First-principles data

With r2SCAN meta-GGA, we obtain for ordered Na<sub>0.5</sub>Li<sub>0.5</sub>TiHF<sub>6</sub> [C2/c] a volume of 12.5 Å³ per atom.
Calculations on VCu3P2 [P21] with r2SCAN+rVV10 yield a volume of 12.7 Å³ per atom.
Calculations on the lanthanum vanadium oxide LaV<sub>3</sub>O<sub>6</sub> [C2/m] with HSE06 hybrid DFT yield a volume of 12.8 Å³ per atom.
With r2SCAN meta-GGA, we obtain for Fe<sub>3</sub>Pt<sub>2</sub> intermetallic [P4/mmm] a volume of 13.5 Å³ per atom.
Calculations on Mg<sub>3</sub>Co<sub>9</sub>Si<sub>16</sub>O<sub>39</sub>(CN)F<sub>9</sub> [P1] with r2SCAN+U yield a volume of 15.1 Å³ per atom.
With r2SCAN meta-GGA, we obtain for SrZr<sub>3</sub>CS<sub>5</sub> [P2/m] a volume of 20.8 Å³ per atom.
With r2SCAN meta-GGA, we obtain for the barium tungsten indium phosphide Ba<sub>3</sub>WInP<sub>4</sub> [I4/mcm] a volume of 28.9 Å³ per atom.
Calculations on AuGaSiO<sub>5</sub> [P2<sub>1</sub>/c] with r2SCAN meta-GGA yield a volume of 11.7 Å³ per atom.
Calculations on the nickel indium carbide NiIn<sub>4</sub>C<sub>2</sub> [P2<sub>1</sub>] with r2SCAN meta-GGA yield a volume of 27.2 Å³ per atom.
Calculations on low-temperature tetragonal Pr<sub>2</sub>NiO<sub>4</sub> with r2SCAN+U yield a volume of 13.4 Å³ per atom. Experimentally, it has a volume of 13.10 Å³/atom (diffraction).
Calculations on the gallium ruthenium oxide Ga<sub>5</sub>RuO<sub>4</sub> [P1] with r2SCAN meta-GGA yield a volume of 11.6 Å³ per atom.
Calculations on the strontium gallium oxide SrGaO [P4/nmm] with r2SCAN meta-GGA yield a volume of 18.2 Å³ per atom.
With r2SCAN meta-GGA, we obtain for Ge<sub>5</sub>RuO<sub>12</sub> [Cmmm] a volume of 9.5 Å³ per atom.
With r2SCAN+rVV10, we obtain for SnSF<sub>2</sub> [I-4] a volume of 17.7 Å³ per atom.
Calculations on chromium dioxide [Pmmn] with r2SCAN+rVV10 yield a volume of 10.3 Å³ per atom. Measurements on CrO2 (P42/mnm) find a volume of 9.50 Å³/atom (diffraction).
With r2SCAN meta-GGA, we obtain for lithium manganate(V) [Pmn2<sub>1</sub>] a volume of 10.3 Å³ per atom.